1. NaHgSb (F-43m, cubic): r2SCAN+rVV10 calculated band gap 0.0 eV
2. YCo₄Al₈ (I4/mmm, tetragonal): r2SCAN meta-GGA calculated band gap 0.0 eV
3. Rb7Mn2I11 (C2): r2SCAN+U+rVV10 calculated band gap 3.5 eV
4. Ca₂PtIrF₈ (C2/m, monoclinic): HSE06 hybrid DFT calculated band gap 0.0 eV
5. Fe₃B₅ (P2₁/m, monoclinic): r2SCAN meta-GGA calculated band gap 0.0 eV
6. Bi₂Se₃ (P6₃/m, hexagonal): HSE06 hybrid DFT calculated band gap 1.5 eV; vs observed: Bi2Se3 (phase not stated): band gap = 0.3 eV (approximate value)
7. Sr₂N₃H (Cc, monoclinic): HSE06 hybrid DFT calculated band gap 1.9 eV
8. rock-salt ScAs (Fm-3m, cubic): r2SCAN+rVV10 calculated band gap 0.0 eV; vs observed: band gap = 0 eV (metallic, no gap)
9. K₂Ba₃Nb₂Re₂O₁₃ (C2/m, monoclinic): HSE06 hybrid DFT calculated band gap 1.8 eV
10. Sr₂IrO₅ (P2₁/c, monoclinic): HSE06 hybrid DFT calculated band gap 2.0 eV
11. Li(CF4)2(PF6) (R3): GW (G0W0@r2SCAN) calculated band gap 13.9 eV
12. Ba₂Tc₃O₈ (Cmmm, orthorhombic): PBE0 calculated band gap 2.8 eV
13. Fe₃MoO₆ (R-3, rhombohedral): r2SCAN+U calculated band gap 1.7 eV
14. NaAgCuAuS₂ (Cc, monoclinic): HSE06 hybrid DFT calculated band gap 2.2 eV
15. Sr2V3O9 (Cc): HSE06 hybrid DFT calculated band gap 3.2 eV
16. tetragonal PtS: HSE06 hybrid DFT calculated band gap 1.7 eV; vs observed: band gap = 0.64 eV (thermal gap)